{"formula": "Ti", "sg": "Fm-3m", "xc": "DFT-PBE", "unit-cell edge length a [Å]": 4.105, "density ρ [g/cm3]": 4.598, "average nearest-neighbor distance [Å]": 2.902, "minimum nearest-neighbour distance [Å]": 2.902, "lab value": "Ti (fcc, Fm-3m): a = 4.02 Å (film, nanostructure, nanocrystalline, initial growth stage, ion-beam sputtered); Ti (hex, P63/mmc): density = 4.51 g/cm³"}
{"formula": "TiPdSi2 (titanium palladium silicide)", "sg": "P21/m", "case": "(100) slab, 9.7-Å-thick slab", "xc": "DFT-PBEsol", "surface energy σ [J/m2]": 1.45}
{"formula": "(100)-oriented chalcostibite CuSbS2 surface", "sg": "Pnma", "case": "6.0-Å-thick slab", "xc": "LDA+U", "remark": "doubtful: it includes the strain energy of another functional's geometry", "surface energy σ [J/m2]": 0.57}
{"formula": "(110)-oriented zinc-blende GaN surface", "sg": "F-43m", "case": "11.1-Å-thick slab", "xc": "DFT-PBEsol", "valence band maximum below the vacuum level [eV]": 5.80, "lab value": "GaN (P63mc): ionisation energy = 7.5 eV (p-type; sum of electron affinity and band gap)"}
{"formula": "Ru2B3 (ruthenium boride)", "sg": "P63/mmc", "xc": "DFT-r2SCAN", "unit-cell edge length a [Å]": 2.910, "lattice parameter c [Å]": 12.78, "lab value": "a = 2.904, c = 12.812 Å (W2B5 type, arc-melted, X-ray powder diffraction)"}
{"formula": "MgZnO2", "sg": "P3m1", "case": "(11-20) surface, 9.8 Å film", "xc": "PBEsol+U", "remark": "doubtful: it includes the strain energy of another functional's geometry", "surface energy σ [J/m2]": 1.25}
{"formula": "Ag", "sg": "Fm-3m", "case": "Au substituting for Ag, 12.5% Au", "xc": "PBE+D3(BJ)", "remark": "doubtful: the k-mesh, or the interpolation on it, may be too coarse", "density of states within about 0.4 eV of the Fermi energy [states/eV per atom]": 0.287}
{"formula": "(11-20)-oriented Ga3PAsSb surface", "sg": "P3m1", "case": "4.1-Å-thick slab", "xc": "DFT-PBEsol", "electron affinity (EA) [eV]": 3.77}
{"formula": "AsP", "sg": "C2", "case": "sheet, 2 layers", "xc": "r2SCAN+D3(BJ)", "valence band maximum below the vacuum level [eV]": 4.56}
{"formula": "(11-20)-oriented In2Ga2P3As surface", "sg": "R3m", "case": "4.1-Å-thick slab", "xc": "DFT-PBE", "surface energy σ [J/m2]": 0.41}
{"formula": "HfSeTe", "sg": "P-3m1", "case": "2D sheet, thickness of 2 layers", "xc": "PBE+D3(BJ)", "cleavage energy Ecl [J/m2]": 0.50}
{"formula": "(010)-oriented LiBO2 surface", "sg": "P21/c", "case": "8.7-Å-thick slab", "xc": "DFT-r2SCAN", "valence band maximum below the vacuum level [eV]": 6.73}
{"formula": "HfTiS2Se2", "sg": "Cm", "xc": "PET-OMat-S (machine-learned potential)", "remark": "doubtful: it includes the strain energy of another functional's geometry", "formation energy from the elements [eV/atom]": -1.30}
{"formula": "Si7Ge6Sn", "sg": "Cm", "case": "point defect P_Si (site 6 of 7), 1/21 substitution", "xc": "DFT-r2SCAN", "remark": "doubtful: it includes the strain energy of another functional's geometry", "energy of substitution [eV]": 0.65}
{"formula": "Mo2C", "sg": "Pbcn", "case": "(010) surface, 9.1 Å film", "xc": "BLYP", "theoretical bandgap [eV]": 0.00, "lab value": "bulk Mo2C (Pbcn): band gap = 0 eV (a metal, no gap)"}
{"formula": "TiO2 (titanium oxide)", "sg": "Pnma", "case": "(010) slab, 7.5-Å-thick slab", "xc": "DFT-HSE06", "electron affinity (EA) [eV]": 3.86, "lab value": "TiO2 (phase not stated): electron affinity = 4.1 eV"}
{"formula": "WMoS2Te2", "sg": "P-6m2", "case": "neutral point defect V_W, simulation box of 24 atoms", "xc": "rev-vdW-DF2", "average outward displacement of the defect's nearest neighbors [Å]": 0.070, "maximum change in position of a host atom [Å]": 0.109}
{"formula": "cotunnite-type CaF2", "case": "neutral point defect V_Ca, simulation box of 24 atoms", "xc": "DFT-PBEsol", "total spin magnetic moment of the cell [μ_B]": 2, "largest atomic spin magnetic moment [μ_B]": 0.344}
{"formula": "(110)-oriented ordered Cd0.5Zn0.5Te surface", "sg": "I-42d", "case": "11.1-Å-thick slab", "xc": "MS2", "electron affinity (EA) [eV]": 3.58}
{"formula": "cubic perovskite KMgF3", "sg": "Pm-3m", "case": "Bi substituting for Mg, 1 in 7", "xc": "DFT-HSE06", "theoretical widest band gap in the vicinity of the Fermi level [eV]": 5.255, "theoretical gap between the highest occupied and lowest unoccupied levels [eV]": 0.869, "total spin magnetic moment of the cell [μ_B]": 1, "largest atomic spin magnetic moment [μ_B]": 0.543}
{"formula": "BiInS3", "sg": "P21/m", "xc": "DFT-PBEsol", "unit-cell edge length a [Å]": 6.537, "unit-cell parameter b [Å]": 3.872, "lattice parameter c [Å]": 9.790, "density ρ [g/cm3]": 5.630, "average nearest-neighbor distance [Å]": 2.636, "β (conventional cell) [°]": 91.43}
{"formula": "TiPtNi2Si4 (titanium platinum nickel silicide)", "sg": "Pm", "case": "point defect Co_Ni (site 1 of 2), 1/8 substitution", "xc": "MACE-MPA-0 (machine-learned potential)", "remark": "doubtful: it relaxed to a cell whose proportions differ from the given one's by over 8%", "energy of substitution [eV]": -0.01}
{"formula": "V2NbN3", "sg": "P-6m2", "xc": "DFT-PBE", "unit-cell edge length a [Å]": 2.826, "lattice parameter c [Å]": 8.182}
{"formula": "Cu", "xc": "rSCAN", "mean atomic volume [Å³ per atom]": 11.5, "lab value": "volume = 11.83 Å³/atom (diffraction)"}
{"formula": "Ni2B (nickel boride)", "sg": "I4/mcm", "case": "(100) slab, 9.8-Å-thick slab", "xc": "DFT (LDA)", "surface energy σ [J/m2]": 3.41}
{"formula": "C", "sg": "Fd-3m", "case": "neutral point defect C_i, simulation box of 32 atoms", "xc": "r2SCAN+D4", "theoretical gap between the highest occupied and lowest unoccupied levels [eV]": 1.631}
{"formula": "InGa2Al3P2N4", "sg": "Cm", "xc": "DFT-HSE06", "theoretical bandgap [eV]": 0.68}
{"formula": "WGe2 (tungsten germanide)", "sg": "I4/mmm", "xc": "DFT-PBE", "density of states within about 0.2 eV of the Fermi energy [states/eV per atom]": 0.310, "average Fermi velocity [10⁵ m/s]": 4.639}
{"formula": "Zr3TiO8", "sg": "Fmm2", "case": "N substituting for O (3-fold site), 1 in 16", "xc": "DFT-r2SCAN", "energy of substitution [eV]": 5.09}
{"formula": "Al6P3As2Sb", "sg": "C2", "xc": "DFT-PBEsol", "mean atomic volume [Å³ per atom]": 22.6}
{"formula": "Al3GaPAs2Sb", "sg": "Cm", "xc": "PET-OMat-S (machine-learned potential)", "compression modulus [GPa]": 62}
{"formula": "epsilon-FeSi", "sg": "P213", "case": "(001) surface, 8.9 Å film", "xc": "rev-vdW-DF2", "remark": "doubtful: it includes the strain energy of another functional's geometry", "surface energy σ [J/m2]": 2.71}